Calculated properties

Formula  Space group  System  experimental value  Theory  Remark  Result
Ta2NbSi6 (tantalum niobium silicide)  C222  -  -  DFT-r2SCAN  -  distance from Ta to its farthest first-shell neighbor 2.833 angstrom
BaTaO3  Pm-3m  -  -  rev-vdW-DF2  -  mean density of states in a window of roughly ±0.2 eV centred on EF 0.234 states/eV per atom
BeZnSeTe  P3m1  -  -  LDA+SOC  -  hole effective mass mh* harmonically averaged over directions 0.234 mₑ
lead iron tantalate  P4/mmm  under +3.6% shear between [110] and [001]  unstrained Pb2FeTaO6 (alloy, R3m): ordered moment = 3.08 μB (for Fe, 10 K, neutron powder diffraction)  PBE+U  not the ground state  maximum atom-resolved spin moment 4.179 μ_B
In2Ga2Se3Te  P3m1  under +1.5% shear between [1-100] and [0001]  -  rev-vdW-DF2  -  strain energy Es 0.180 meV per atom; shearing stress 0.132 GPa
K5Sr2Bi3  I4/mmm  -  -  DFT-PBEsol  -  volume per atom 42.8 Å³/atom
intermetallic TaAl2  Fm-3m  -  -  revPBE  -  volume per atom 20.9 Å³/atom
Ta5NbC3N3  Imm2  -  -  DFT-r2SCAN  doubtful: it includes the strain energy of another functional's geometry  enthalpy of formation -0.85 eV atom⁻¹